Q: What does PBE+D3(BJ) give for HfSnSe₄ [P2/m, No. 10]?
A: The formation energy per atom is -0.80 eV per atom.

Task: estimate the PBE+U result for Mn₂Cr₃O₈ [P6₃mc, No. 186].
Answer: unit cell dimension a 5.997 Å and unit cell dimension c 9.084 Å

Q: What does DFT (LDA) give for NdGeSi [Imma, No. 74] (-4.5% equibiaxial strain in (001))?
A: The largest local spin magnetic moment μ_spin is 3.233 μ_B.

Task: estimate the rev-vdW-DF2 result for CdI2-type manganese diiodide (under an applied pressure of 2 GPa) (remark: not the ground state; without LO-TO splitting).
Answer: highest-frequency Γ mode without LO–TO splitting 185 1/cm

Q: What does r2SCAN+SOC give for a two-dimensional crystal of ZrSnSe₄?
A: The density of electronic states g(E) within roughly 0.2 eV on either side of the Fermi level is 0.120 states/eV per atom and the average in-plane Young's modulus of the sheet is 52.76 N/m.

Task: estimate the rev-vdW-DF2 result for Cd2SeS [P4/mmm].
Answer: density 6.392 g/cm^3, average nearest-neighbor distance ⟨d_NN⟩ 2.793 Å, unit cell dimension a 3.950 Å, unit cell dimension c 5.591 Å and mean distance d_avg of the 3 nearest atoms from the Cd site 2.793 Å

Q: What does PBE+D3 give for stannous oxide (SnO) [Pmn2₁, No. 31] (remark: doubtful: it relaxed to a cell whose proportions differ from the given one's by over 8%)?
A: The volume per atom is 20.0 Å^3/atom.
In the lab, SnO (P4/nmm) shows a volume of 17.46 Å³/atom (diffraction).

Task: estimate the PET-OMat-S (machine-learned potential) result for TaSi₂C₃ [Cm, No. 8].
Answer: volume per atom 12.6 Å^3/atom

Task: estimate the DFT-PBEsol result for BAl₃As₄ [Amm2, No. 38] (ordered, space group Imm2).
Answer: energy difference ΔE with respect to the Amm2 ordered configuration 0.000 meV/atom

Task: estimate the PBE+U result for AgCoBiO4 [R-3].
Answer: unit cell dimension a 5.397 Å and unit cell dimension c 27.38 Å

Task: estimate the r2SCAN+D3(BJ) result for Mo₃WS₈ [Imm2, No. 44] (+2% biaxial (010) strain at constant perpendicular cell length).
Answer: strain energy per atom 12.40 meV/atom and ⟨σ_∥⟩ (tension positive) 5.563 GPa

Task: estimate the PBE+D3 result for Ga₅Al₃Se₈ [P3m1, No. 156] (+1% equibiaxial strain in (0001)) (remark: doubtful).
Answer: average electron effective mass 0.46 m0

Q: What does DFT-PBEsol give for tetragonal potassium niobium oxide (+2.4% strain along the [100] axis, no transverse cell relaxation)?
A: The average nearest-neighbor distance ⟨d_NN⟩ is 2.109 Å, the shortest K–neighbor distance in the first coordination shell is 2.789 Å and the longest K bond length in the first coordination shell is 2.947 Å.

Q: What does PBE0+D3(BJ) give for LuYTa₂O₈ [C2, No. 5]?
A: The computed E_gap is 6.43 eV.

Q: What does MACE-MPA-0 (machine-learned potential) give for AlNbC₂ [R3̄m, No. 166]?
A: The shear modulus (VRH average) is 92.55 GPa, the Hill-averaged Young's modulus is 247.0 GPa, the elastic stiffness coefficient c11 is 400.8 GPa, the elastic stiffness coefficient c12 is 163.8 GPa, the elastic stiffness coefficient c13 is 151.4 GPa and the elastic stiffness coefficient c33 is 516.5 GPa.

Q: What does DFT-PBE give for La₂TiFeO₆ [P4/mmm, No. 123] (under an applied pressure of 5 GPa)?
A: The electronic DOS g(E_F) is 0.443 states/eV per atom and the spin polarisation of the electronic states near the Fermi level is -66.75 %.